Simulation summary

tetragonal TaLaO$_{4}$ (space group I4$_{1}$/amd, tetragonal) was studied in r²SCAN, where its magnetic moment equals 0.00 μB/atom.
Within r²SCAN, tetragonal ScBa$_{2}$LiSi$_{2}$ (001) (space group P$\bar{4}$m2, tetragonal) is found to have an ionization potential of 1.88 eV.
orthorhombic TiLuLaO$_{5}$ (space group Pnma, orthorhombic) (ion: O, by: vacancy, directions: 1) was studied in a learned potential (on structures that it relaxed and DFT didn't), where its migration barrier for O by vacancies along the easiest path, by a learned potential equals 0.26 eV.
The oxygen interstitial in orthorhombic GaCa$_{3}$ (space group Pnma, orthorhombic) was studied in r²SCAN, where its change of the cell's net moment with one O atom added equals -1.83 μB.
rhombohedral NbHf$_{2}$LaN$_{4}$ (space group R$\bar{3}$m, rhombohedral) was studied in GGA-PBEsol, where its magnetic moment equals 0.00 μB/atom.
Within r2SCAN+rVV10, triclinic Nb$_{4}$KrF$_{22}$ (space group P$\bar{1}$, triclinic) is found to have a formation energy of -2.99 eV/atom.
NaCl-type MnTe was studied in HSE, where its calculated least direct gap equals 1.86 eV. Experimentally, MnTe (NiAs type, P63/mmc) has a smallest direct gap of 1.3 eV (approximate).
orthorhombic CaNaPO$_{4}$ (space group Pnma, orthorhombic) was studied in r²SCAN, where its volume equals 12.6 Å³/atom. Experimentally, CaNaPO4 (Pna21) has a volume of 12.04 Å³/atom (diffraction).
orthorhombic CdLiNaTe$_{2}$ (space group Cmc2$_{1}$, orthorhombic) was studied in HSE, where its calculated least direct gap equals 2.13 eV.
Within GGA-PBEsol, hexagonal NbGe$_{2}$ (space group P6$_{2}$22, hexagonal) (elements: metals) is found to have an energy of the cheapest swap of two unlike atoms of 3.94 eV.
Within r2SCAN+rVV10, trigonal ZrLu$_{2}$N$_{2}$ (space group P$\bar{3}$m1, trigonal) is found to have a magnetic moment of 0.00 μB/atom.
Within r²SCAN, monoclinic Al$_{4}$Sc$_{2}$Be$_{2}$O$_{11}$ (100) (space group C2/c, monoclinic) is found to have an ionization potential of 6.61 eV.